First-principles data

With DFT-PBEsol, we obtain for MnNi2Sb (Pm-3m) (under biaxial strain of -1.2% in the (001) plane) a V/N of 13.7 Å³ per atom. Experimentally, unstrained MnNi2Sb (Fm-3m) has a volume of 13.50 Å³/atom (diffraction). With PET-OMAD-S (machine-learned potential), we obtain for AlGa4As2Sb3 (Imm2) (under biaxial strain of +2% in the (100) plane) a V/N of 26.9 Å³ per atom. Calculations on ZrHfSc6Mg4 (I4/mmm) (under biaxial strain of -1% in the (001) plane) with DFT-r2SCAN yield a V/N of 23.4 Å³ per atom. Calculations on Ruddlesden-Popper Ba2ZrO4 (I4/mmm) with LAK yield a V/N of 17.4 Å³ per atom. In experiments on it, the volume is 17.16 Å³/atom (diffraction). With rVV10, we obtain for CSe2 (Pnma) a V/N of 28.1 Å³ per atom. Calculations on Pd2Se3 (R-3m) with rev-vdW-DF2 yield a V/N of 19.6 Å³ per atom. Calculations on TeSe (P1) (-1% [100] uniaxial strain) with rev-vdW-DF2 (remark: doubtful: it relaxed to a cell whose proportions differ from the given one's by over 8%) yield a V/N of 28.8 Å³ per atom. With r²SCAN+rVV10, we obtain for C6H18Cl2N2Pd (C2/m) a V/N of 9.2 Å³ per atom. When it is measured, the volume is 9.79 Å³/atom (diffraction). With SevenNet-l3i5 (machine-learned potential), we obtain for Al3Ir8Mg4Si (Pm-3m) a V/N of 14.1 Å³ per atom. With DFT-r2SCAN, we obtain for Sn2CdMgO6 (R3) a V/N of 12.1 Å³ per atom. Calculations on NiCoCaSiGe (P4mm) with vdW-DF2 yield a V/N of 17.0 Å³ per atom. With PET-OMAD-S (machine-learned potential), we obtain for TiC (P63/mmc) (at 4 GPa) a V/N of 10.3 Å³ per atom. As measured, TiC (Fm-3m) at ambient pressure has a volume of 10.13 Å³/atom (diffraction).